According to HSE06, rhombohedral CsRhS2 (No. 166) has a calculated least direct gap of 2.30 eV and a calculated band gap with spin-orbit coupling of 2.13 eV.
According to HSE06, orthorhombic RbGdNiO3 (No. 63) has a calculated least direct gap of 3.54 eV.
At the r2SCAN+rVV10 level, triclinic C8H8N2O2 (No. 2) shows a calculated least direct gap of 3.20 eV.
According to HSE06, MgB2C2 (Pnnm) has a calculated least direct gap of 2.61 eV and a calculated band gap with spin-orbit coupling of 2.25 eV.
According to HSE06, Eu2H2ICl (P4mm) has a calculated least direct gap of 2.59 eV and a calculated band gap with spin-orbit coupling of 2.25 eV.
At the HSE06 level, tetragonal RbPb2Nb3O10 (No. 123) shows a calculated least direct gap of 3.44 eV, a calculated band gap with spin-orbit coupling of 2.47 eV and a calculated least direct gap with spin-orbit coupling of 3.44 eV. Measurements on it find a band gap of 2.6 eV.
At the r2SCAN+rVV10 level, triclinic C14H13N3O2 (No. 2) shows a calculated least direct gap of 3.30 eV.
According to HSE06, monoclinic Na2U3S8 (No. 12) has a calculated least direct gap of 0.35 eV.
At the HSE06 level, rhombohedral KNa2NpI6 (No. 146) shows a calculated least direct gap of 3.62 eV.
At the HSE06 level, CsRbH2 (P4/mmm) shows a calculated least direct gap of 3.05 eV and a calculated band gap with spin-orbit coupling of 3.05 eV.
At the HSE06 level, GdAgP4O12 (P21/c) shows a calculated least direct gap of 5.68 eV.
At the r2SCAN level, triclinic IrSi3P3 (No. 1) shows a calculated least direct gap of 1.69 eV and a calculated band gap with spin-orbit coupling of 1.10 eV. Experiment gives IrSi3P3 (Cm) a smallest direct gap of 1.8 eV (powder, diffuse reflectance).
At the r2SCAN level, tetragonal Ta4Co5As5 (No. 82) shows a calculated least direct gap of 1.38 eV and a calculated band gap with spin-orbit coupling of 1.34 eV.
At the HSE06 level, orthorhombic Zr2AtBr5 (No. 38) shows a calculated least direct gap of 1.03 eV, a calculated band gap with spin-orbit coupling of 0.79 eV and a calculated least direct gap with spin-orbit coupling of 1.00 eV.
At the HSE06 level, LaAgCdF6 (P42nm) shows a calculated least direct gap of 4.31 eV and a calculated band gap with spin-orbit coupling of 4.17 eV.
At the HSE06 level, monoclinic KSr2AcSe4 (No. 10) shows a calculated least direct gap of 2.36 eV, a calculated band gap with spin-orbit coupling of 2.25 eV and a calculated least direct gap with spin-orbit coupling of 2.25 eV.